Q: What does HISS give for Mn₃IrRhSe₈ (space group Cm) (remark: not the ground state)?
A: The calculated bandgap energy is 0.00 eV.

Q: What does hybrid DFT (HSE06) give for the (101) surface of La9Ga4 (space group I4/m) (4.7 Å film)?
A: The calculated bandgap energy is 0.00 eV.

Task: estimate the HISS result for a (001)-oriented surface of CrAl₂ (space group I4₁/amd) (slab thickness = 5.8 Å).
Answer: calculated bandgap energy 0.00 eV

Q: What does hybrid DFT (HSE06) give for a (110)-oriented surface of In₆Ga₂Bi (space group C2/m) (slab thickness = 8.5 Å)?
A: The calculated bandgap energy is 0.00 eV.

Task: estimate the DFT (PBEsol) result for a slab cut parallel to the (001) plane of Sc₂Zr₂N₃ (~11 Å thick, indexed on the ordered crystal's axes, outermost Zr replaced by Hf).
Answer: calculated bandgap energy 0.00 eV

Task: estimate the hybrid DFT (HSE06) result for TiCu₂F₈ (space group P-3m1).
Answer: calculated bandgap energy 4.13 eV

Q: What does hybrid DFT (HSE06) give for Ra₂AsI (space group R-3m)?
A: The calculated bandgap energy is 1.94 eV.

In experiments on bulk Pb4SnSe4Te (alloy, Fm-3m), the band gap is 0.14 eV (300 K, handbook value).
Task: estimate the vdW-DF2 result for the (11-20) surface of Pb4SnSe4Te (space group R-3m) (8.7 Å film).
Answer: calculated bandgap energy 0.83 eV

Q: What does HSEsol give for an atomically thin sheet of InSbSeTe₂ (space group R-3m) (1L nanosheet)?
A: The calculated bandgap energy is 0.95 eV.

Task: estimate the hybrid DFT (HSE06) result for Sc₂Te₃ (space group R-3c).
Answer: calculated bandgap energy 1.06 eV

Q: What does hybrid DFT (HSE06) give for Ga₅N₃S₃ (space group Pmm2)?
A: The calculated bandgap energy is 0.46 eV.

Task: estimate the GW (G₀W₀@r²SCAN) result for In3AlGaSbAs4 (space group Cm).
Answer: calculated bandgap energy 0.70 eV